First-principles data

Pb4SeS2Te (No. 12) was studied in DFT (r2SCAN), where its V/N equals 29.3 Å³ per atom. Experiment gives BiTeI (P3m1) an optical gap of 0.39 eV (295 K, absorption). bismuth telluride iodide (No. 156) was studied in HSE06+D3(BJ), where its calculated VBM–CBM gap equals 1.58 eV. Sc5AlN6 (No. 10) was studied in DFT-PBEsol (remark: without LO-TO splitting), where its highest Γ-point phonon frequency equals 680 1/cm. CdAlGaSe3Te (P1) was studied in DFT (LDA), where its hole effective mass (harmonic mean over directions) equals 0.342 m0. Within DFT (r2SCAN), CdZn3Se3Te (No. 8) (+1.5% uniaxial strain along [001]) is found to have a strain-induced change in total energy of 1.074 meV/atom and an axial stress under uniaxial loading (tensile positive) of 0.896 GPa. AlRhF6 (No. 148) (+3% uniaxial strain along [1-100]) was studied in DFT-PBEsol, where its strain-induced change in total energy equals 1.984 meV/atom and its axial stress under uniaxial loading (tensile positive) equals 1.874 GPa. In2GaN3 (No. 164) (-1.5% uniaxial strain along [0001]) was studied in hybrid DFT (HSE06), where its calculated direct band gap equals 1.821 eV. Within DFT-PBEsol, Mg2Cd2TeS3 (No. 6) (remark: doubtful: it relaxed to a cell whose proportions differ from the given one's by over 8%) is found to have a conduction-band effective mass of 0.17 m0. Within N12, bismuth orthoniobate (No. 2) (remark: doubtful: it includes the strain energy of another functional's geometry) is found to have a ΔHf of -2.14 eV atom⁻¹. Within PBEsol+SOC, RbTaSCl4 (No. 5) (-1% biaxial strain in the (010) plane) is found to have a calculated VBM–CBM gap of 2.24 eV. In experiments on unstrained MoPt2 (Immm), the volume is 14.77 Å³/atom (diffraction). Within hybrid DFT (HSE06), MoPt2 (No. 71) (-1% uniaxial strain along [100]) is found to have a V/N of 14.8 Å³ per atom. LaHf2CoIr (No. 63) was studied in MACE-MPA-0 (machine-learned potential), where its V/N equals 21.7 Å³ per atom. Within DFT (r2SCAN), InAlS3 (No. 161) is found to have a V/N of 19.5 Å³ per atom. Within DFT-PBEsol, CdZn5S3Te3 (No. 156) (remark: without LO-TO splitting) is found to have a highest Γ-point phonon frequency of 321 1/cm. Within BEEF-vdW, hafnium dioxide (No. 29) (+3.6% shear strain between [100] and [010]) is found to have a strain-induced change in total energy of 5.553 meV/atom and a shear component of the stress tensor of 4.327 GPa. Within DFT (LDA), Na3BrF2 (No. 164) is found to have a V/N of 15.5 Å³ per atom. CaScZn4 (No. 216) (on the lattice of CaYZn4) was studied in DFT (r2SCAN), where its room-temperature resistivity equals 22.1 μΩ·cm. SiC2N4 (No. 224) (at 3 GPa) was studied in r2SCAN+D4 (remark: without LO-TO splitting), where its highest Γ-point phonon frequency equals 2521 1/cm. nitrogen oxychloride (No. 14) (at 4 GPa) was studied in HSE12, where its calculated direct band gap equals 2.989 eV. TiIrFeGe (No. 119) was studied in PET-OMat-S (machine-learned potential) (remark: without LO-TO splitting), where its highest Γ-point phonon frequency equals 259 1/cm. In experiments on CdS (F-43m), a = 5.818 Å and the density is 4.82 g/cm³ (cubic). Within DFT (r2SCAN), zinc-blende CdS (F-43m) is found to have a unit-cell edge length a of 5.878 Å, a crystallographic density Dx of 4.725 g/cm3, an average nearest-neighbor distance of 2.545 Å and an average bond length from Cd to its 4 closest atoms of 2.545 Å. CaZnOSe (No. 186) was studied in DFT-PBEsol, where its εs equals 11.9. Sn3Ge2Si3 (No. 156) was studied in hybrid DFT (HSE06), where its V/N equals 26.0 Å³ per atom. Within rVV10, Sn3GeS2Se6 (P3m1) (+0.8% biaxial strain in the (0001) plane) is found to have a strain-induced change in total energy of 1.034 meV/atom and an average in-plane stress (tensile positive) of 0.767 GPa.